We ran r²SCAN on La6In2Sb in No. 189 and found that its volume per atom is 34.9 A^3/atom.
When C2H6CsNO4S2 in No. 14 is calculated with r2SCAN+rVV10, the volume per atom is 12.6 A^3/atom. Experiment gives it a volume of 13.01 Å³/atom (diffraction).
When MgAg6 in No. 166 is calculated with r²SCAN, the volume per atom is 17.5 A^3/atom.
When CaCe3V4O16 in No. 115 is calculated with r2SCAN+U, the volume per atom is 14.2 A^3/atom.
We ran r2SCAN+rVV10 on C18H14ClP in P-1 and found that its volume per atom is 10.4 A^3/atom.
When K2Ag2MgCl6 in No. 166 is calculated with r2SCAN+rVV10, the volume per atom is 27.5 A^3/atom.
When CsReOF6 in No. 14 is calculated with r²SCAN, the volume per atom is 17.0 A^3/atom.
When NaCaTlSn in No. 216 is calculated with r²SCAN, the volume per atom is 27.7 A^3/atom.
We ran r2SCAN+rVV10 on KGd2AgSe4 in No. 63 and found that its volume per atom is 26.8 A^3/atom.
We ran r2SCAN+rVV10 on Fr2RbBiCl6 in No. 14 and found that its volume per atom is 37.0 A^3/atom.
We ran r²SCAN on Hf5IrZn4 in No. 123 and found that its volume per atom is 17.6 A^3/atom.
We ran r2SCAN+rVV10 on C10H10Br2O2 in No. 9 and found that its volume per atom is 10.8 A^3/atom. When it is measured, the volume is 11.84 Å³/atom (295 K, diffraction).
We ran r²SCAN on LaRh3Si2 in No. 74 and found that its volume per atom is 16.4 A^3/atom.
When TmCu3S3 in No. 148 is calculated with r²SCAN, the volume per atom is 17.1 A^3/atom.
When SrCuW2O8 in P-1 is calculated with r²SCAN, the volume per atom is 13.6 A^3/atom.
When GeVMoO6 in No. 7 is calculated with r2SCAN+U, the volume per atom is 10.2 A^3/atom.